PBE+U gives Mn2InAsO6 (space group Cmcm) a formation energy of -1.8 eV/atom.

DFT (PBEsol) gives In2Ga2P3As (space group Pmm2) (-2% strain applied along the [100] axis) a theoretical band gap of 0.5 eV.

PET-MAD-S 1.6 (machine-learned potential) gives rhombohedral Sb a volume of 32 Å³/atom. In the lab, it shows a volume of 29.99 Å³/atom (78 K, diffraction).

PBE+U predicts that K2MnAs2O7 (space group P-421m) has a lattice constant a of 8.563 Å and a lattice constant c of 5.827 Å.

DFT (PBE) predicts that NbTi3O8 (space group P63mc) (remark: doubtful: it includes the strain energy of another functional's geometry) has an energy relative to the C2/m structure of 62.65 meV/atom.

PBE+U predicts that YMn2SbO6 (space group R3) has a volume of 13 Å³/atom.

r2SCAN+D3(BJ) gives Ga4Se3S (space group P3m1) (+1.2% shear strain between [11-20] and [0001]) a mean electron effective mass of 0.20 m_e.

DFT (r2SCAN) gives β-pyrochlore CsOs2O6 (at p = 3 GPa) a lattice constant a of 10.09 Å, a density of 7.891 g/cm³, a mean distance to the nearest neighbour of 2.035 Å, a shortest distance from Os to its first shell of neighbours of 1.899 Å, a longest distance from Os to its first shell of neighbours of 1.899 Å and a change in volume of -1.906 %. As measured, CsOs2O6 (β-pyrochlore, Fd-3m) at ambient pressure has a = 10.149 Å.